When a two-dimensional (2D) nanosheet of 2H-molybdenum ditelluride (3L) is calculated with rVV10, the cleavage energy is 0.47 J/m².
We ran GGA-PBE on a hexagonal CuGa<sub>2</sub>SiN<sub>4</sub>(11-20) slab in P-6m2, #187 (thickness t = 6.4 Å) (remark: doubtful: it includes the strain energy of another functional's geometry) and found that its surface energy is 1.46 J/m².
When a neutral Pb vacancy in Y2Pd2Pb in P4/mbm (30-atom cell, from the pure elements) is calculated with r²SCAN, the defect formation energy is 2.30 eV.
When a tetragonal MgZn<sub>4</sub>O<sub>5</sub>(110) slab in I4/mmm, #139 (thickness t = 6.4 Å) is calculated with r²SCAN, the electron affinity is 3.41 eV. In experiments on Zn0.8Mg0.2O (P63mc), the electron affinity is 3.7 eV (film, UPS and UV-vis Tauc gap).
We ran HSE on Al<sub>Mg</sub> (next to 1 Se and 3 Te) in orthorhombic Mg<sub>3</sub>SeTe<sub>2</sub> in Imm2, #44 (substituted fraction x = 1/15) (remark: doubtful) and found that its net spin moment of the cell is 1 μB.
We ran DFT-LDA on rhombohedral CsCd<sub>4</sub>As<sub>3</sub> in R-3m, #166 and found that its density of states within about 0.4 eV of the Fermi level is 0.101 states/eV per atom.
We ran GGA-PBE on WSiC2 in P63mc and found that its density of states within about 0.4 eV of the Fermi level is 0.400 states/eV per atom.
We ran r²SCAN on Hf<sub>Ti</sub> in monoclinic TiNb<sub>2</sub>N<sub>3</sub> in P2<sub>1</sub>/m, #11 (substituted fraction x = 1/4) (remark: doubtful) and found that its substitution energy is 0.08 eV.